First-principles data

Task: estimate the vdW-DF2 result for argon [Pm3̄n].
Answer: average volume per atom 37.9 Å^3/atom

Q: What does SevenNet-0 (machine-learned potential) give for HfTi₂PtAu₂Al₃ [Amm2]?
A: The average volume per atom is 17.4 Å^3/atom.

Task: estimate the r²SCAN+rVV10 result for hafnium tin platinum selenide (HfSnPtSe₆) [R3] (ε_biax = +1.2% in the (0001) plane).
Answer: average volume per atom 25.2 Å^3/atom

Q: What does vdW-DF give for cesium lithium zinc phosphide (CsLiZn₂P₂) [P3̄m1]?
A: The average volume per atom is 22.8 Å^3/atom.

Task: estimate the HISS result for Ti4ZnCoN2 [Amm2] (-2.4% biaxial strain in the (010) plane).
Answer: average volume per atom 11.3 Å^3/atom

Q: What does r²SCAN give for indium gallium oxide (InGaO₃) [R32]?
A: The average volume per atom is 11.1 Å^3/atom.
Measurements on InGaO3 (P63/mmc) find a volume of 11.42 Å³/atom (diffraction).

Q: What does optB88-vdW give for Mg2SeTe [R-3m] (+1% uniaxial strain along [1-100])?
A: The average volume per atom is 24.2 Å^3/atom.

Q: What does HSE12 give for the Ga-In-Bi compound Ga₃In₂Bi₅ [I4̄m2]?
A: The average volume per atom is 34.2 Å^3/atom.

Task: estimate the r²SCAN+D3(BJ) result for calcium lanthanum phosphide (Ca₂LaP₂) [R3̄m].
Answer: average volume per atom 32.0 Å^3/atom

Task: estimate the r²SCAN+D3(BJ)-ATM result for CsSrCO3F [P-6m2] (-0.75% biaxial strain in the (11-20) plane).
Answer: average volume per atom 17.3 Å^3/atom

Q: What does mBEEF give for PbSi5C2 [Amm2]?
A: The average volume per atom is 16.2 Å^3/atom.

Task: estimate the LDA result for the Ta-Nb-Mo compound Ta₃NbMo₂ [P4/mmm].
Answer: average volume per atom 16.5 Å^3/atom